Calculated properties

MnFe2CoNi8 [Pmm2] by PBE → energy of formation -0.09 eV per atom
LN (LiNbO3) [C2/c] by WC → energy of formation -2.65 eV per atom [observed: LiNbO3 (rhombohedral, R3c): formation enthalpy = -1342 kJ/mol (powder, 298 K, oxide melt solution calorimetry with thermochemical cycle)]
LaYCr2O6 [R3] by PBE → energy of formation -2.78 eV per atom
Pb3Zr2SnO9 [P4mm] by PBEsol → energy of formation -2.19 eV per atom
ordered Hf0.75Ti0.25C [P4/mmm] by PBE → energy of formation -0.94 eV per atom
CoV2S2Se2 [Cm] by LDA → energy of formation -0.87 eV per atom
Tb3Co4P4 [Pmmm] by PBE → energy of formation -1.05 eV per atom
cesium magnesium trichloride (CsMgCl3) [P63/mmc] by PET-OMat-S (machine-learned potential) → energy of formation -2.14 eV per atom